How well do first-principles methods describe Sr4As2O (I4/mmm)?

### Lattice constant a
| source | value | notes |
|---|---|---|
| DFT (PBE) | 4.882 Å | calculated |
| r2SCAN meta-GGA | 4.857 Å | calculated |
| DFT (PBEsol) | 4.817 Å | calculated |
| measured | 4.831 Å | - |

### Lattice constant c
| source | value | notes |
|---|---|---|
| r2SCAN meta-GGA | 16.36 Å | calculated |
| DFT (PBE) | 16.45 Å | calculated |
| DFT (PBEsol) | 16.2 Å | calculated |
| measured | 16.364 Å | - |